Simulation summary

Q: What does SCAN give for YIn3N4 (#221) (remark: doubtful: the average over energy may be far from the value at the Fermi level itself, and can even change the other way)?
A: The density of states within about 0.4 eV of the Fermi energy is 0.178 states/eV per atom.

Task: estimate the DFT (LDA) result for the As_Ge defect (site 2 of 3) in ordered Si2.5Ge1.5C (#8) (substituted fraction x = 1/9).
Answer: density of states within about 0.4 eV of the Fermi energy 0.122 states/eV per atom

Task: estimate the DFT-PBE result for SnSiGeO6 (#1).
Answer: average volume per atom 15 Å³/atom

Task: estimate the DFT-PBE result for the (11-20) facet of LaYO3 (#156) (slab thickness = 5.7 Å).
Answer: E_vac − E_CBM 1.2 eV

Q: What does optB88-vdW give for the (010) facet of PdSeS (#29) (slab thickness = 17.1 Å) (remark: doubtful: it includes the strain energy of another functional's geometry)?
A: The surface energy per unit area is 0.8 J m⁻².

Task: estimate the DFT-r2SCAN result for the (11-20) facet of ordered Ga0.5Al0.5P (#156) (slab thickness = 9.6 Å).
Answer: nearest-neighbor distance averaged over all atoms 2.332 Å, slab thickness between the outermost nuclei 8.030 Å and minimum nearest-neighbour distance 2.288 Å

Task: estimate the PBE+D3(BJ) result for Sb substituting for Se in chalcopyrite AgGaSe2 (I-42d) (6.25% Sb) (remark: doubtful).
Answer: net spin magnetic moment per cell 0.911 Bohr magnetons

Task: estimate the MACE-MPA-0 (machine-learned potential) result for the neutral Va_Ti defect (next to 6 Al, 4 Ga and 2 Ti) in TiGaAl (#109) (24-site supercell, all Δμ = 0 relative to the elemental phases).
Answer: E_f 1.7 eV

Measurements on Al (Fm-3m) find a volume of 16.60 Å³/atom (diffraction).
Q: What does DFT-PBEsol give for fcc Al?
A: The average volume per atom is 16 Å³/atom.

Task: estimate the SevenNet-l3i5 (machine-learned potential) result for ordered AlAs0.875Sb0.125 (#5).
Answer: G_VRH 29.99 GPa, Hill Young's modulus EH 77.42 GPa, νH 0.291 and hardness (Vickers, empirical estimate) 4.528 GPa

Q: What does SCAN give for Pt2CuAl6 (#164)?
A: The density of states within about 0.4 eV of the Fermi energy is 0.320 states/eV per atom.

Q: What does PET-MAD-S 1.6 (machine-learned potential) give for SnPb5Ge6Si8 (Pm)?
A: The E_form is 0.3 eV per atom.

Task: estimate the DFT (LDA) result for CaC2 (I4/mmm).
Answer: calculated max. energy gap near EF 1.099 eV and calculated energy gap between occupied and unoccupied states 1.099 eV

Q: What does optB86b-vdW give for Ge substituting for Sb (6-fold site) in CaSb2 (P21/m) (1 in 16)?
A: The density of states within about 0.4 eV of the Fermi energy is 0.311 states/eV per atom.

Task: estimate the MACE-MPA-0+D3(BJ) (machine-learned potential) result for ordered Ga0.25Al0.75As0.75Sb0.25 (#8).
Answer: average volume per atom 24 Å³/atom

Q: What does DFT-PBE give for the (11-20) facet of Pb3CdS4 (#166) (slab thickness = 10.4 Å)?
A: The E_vac − E_CBM is 4.0 eV.

Q: What does DFT (LDA) give for the (11-20) facet of Ga2AlAsSb2 (#156) (slab thickness = 8.5 Å)?
A: The calculated smallest direct gap is 0.874 eV.

Q: What does MACE-MPA-0 (machine-learned potential) give for the neutral Cd_Zn defect (site 1 of 2) in ordered Cd0.25Hg0.25Zn0.5S (#156) (biaxially strained by +2.4% in the (0001) plane, supercell of 32 atoms, pure-element chemical potentials)?
A: The E_f is 0.2 eV.

Task: estimate the SCAN result for NaCuZn2H6 (#225).
Answer: density of states within about 0.4 eV of the Fermi energy 0.090 states/eV per atom, G_VRH 4.41 GPa and Hill Young's modulus EH 12.94 GPa

Task: estimate the DFT-PBE result for ordered Al0.5Ga0.5PO4 (#5) (remark: doubtful: it includes the strain energy of another functional's geometry).
Answer: energy relative to the composition-weighted average of GaPO4 and AlPO4 in their C2221 forms -0.221 meV/atom

Q: What does PBE+rVV10L give for a sheet of GeSb2Se2Te2 (R3m) (1 layer) (remark: doubtful)?
A: The valence band maximum below the vacuum level is 5.8 eV.

Q: What does rev-vdW-DF2 give for the In_Ag defect (3-fold site) in Ag5Pb2O6 (#162) (substituted fraction x = 1/10) (remark: doubtful: the average over energy may be far from the value at the Fermi level itself, and can even change the other way)?
A: The density of states within about 0.4 eV of the Fermi energy is 0.156 states/eV per atom.

Task: estimate the DFT-r2SCAN result for Ca4Te3Se (Pm-3m) (remark: doubtful: it includes the strain energy of another functional's geometry).
Answer: energy relative to the composition-weighted average of CaSe and CaTe in their Fm-3m forms 33.71 meV/atom

Q: What does DFT-PBE give for NbSb3O10 (#8) (remark: doubtful: it includes the strain energy of another functional's geometry)?
A: The energy relative to the composition-weighted average of Sb2O5 and Nb2O5 in their Cmcm forms is 8.049 meV/atom.

Q: What does PET-OMat-S (machine-learned potential) give for In2AlNP2 (#156)?
A: The average volume per atom is 21 Å³/atom.

Task: estimate the DFT-PBEsol result for the (11-20) facet of GeSi2 (#156) (H-passivated thin film, t = 7.8 Å).
Answer: E_vac − E_CBM 3.5 eV

Task: estimate the DFT-r2SCAN result for the (001) facet of Ir2Al9 (#14) (slab thickness = 13.1 Å).
Answer: density of states at the Fermi energy 0.312 states/eV per atom

Q: What does DFT-PBEsol give for the (111) facet of face-centered cubic Cu (slab thickness = 4.2 Å)?
A: The density of states within about 0.2 eV of the Fermi energy is 0.336 states/eV per atom.

Q: What does vdW-DF2 give for the neutral W_Se defect (site 3 of 3) in ordered W0.5Mo0.5Se1.5Te0.5 (#156) (24-site supercell, all Δμ = 0 relative to the elemental phases) (remark: doubtful: it includes the strain energy of another functional's geometry)?
A: The E_f is 4.6 eV.

Q: What does DFT-PBE give for the (100) facet of FeB-type HfSi (#62) (slab thickness = 6.9 Å)?
A: The surface energy per unit area is 2.4 J m⁻².

Q: What does PET-OMat-S (machine-learned potential) give for PdNiInSb (Pmn21)?
A: The B0 is 90 GPa.

Q: What does SevenNet-l3i5 (machine-learned potential) give for the Te_Se defect in Mg4P2Se (#123) (substituted fraction x = 1/4)?
A: The substitutional energy is 1.3 eV.